rock-salt KBr (space group Fm-3m), +1.5% uniaxial strain along [111] by PBEsol -> static dielectric constant κ 5.3; vs experiment: unstrained KBr (B1, Fm-3m): static permittivity 4.9 (100 Hz to 10 GHz)
Li6UO6 (space group R-3m), +3% uniaxial strain along [1-100] by r2SCAN -> static dielectric constant κ 6.8
smithsonite (ZnCO3) (space group R-3c) by PBEsol -> static dielectric constant κ 9.9; vs experiment: static permittivity 9.58 (powder, coaxial line at 900 MHz)
Sc2Al2GaN5 (space group R-3m) by PBEsol -> static dielectric constant κ 33.6
InBN₂ (space group #156), on the lattice of GaBN2 by PBEsol -> static dielectric constant κ 13.9
α-UH₂O₄, +3% biaxial strain in the (100) plane by r2SCAN+D3(BJ) -> static dielectric constant κ 9.3
Ge2N2O (space group Imm2), +1% biaxial strain in the (100) plane by PBEsol -> static dielectric constant κ 7.9
Al₂O₃ (space group #61) by PBEsol -> static dielectric constant κ 11.3; vs experiment: Al2O3 (phase not stated): static permittivity 9 (293 K, at 60 Hz)
LaCuOSe (space group #129) by r2SCAN+D4 -> static dielectric constant κ 18.9
alpha-LiIO₃, +2% uniaxial strain along [0001] by PBEsol -> static dielectric constant κ 8.7; vs experiment: unstrained LiIO3 (P63): static permittivity 6.6 (for longitudinal-wave transducer element)
La2Te2HF (space group P-6m2) by PBEsol -> static dielectric constant κ 16.6
ZrGe2Si3N8 (space group Cc) by r2SCAN -> static dielectric constant κ 9.4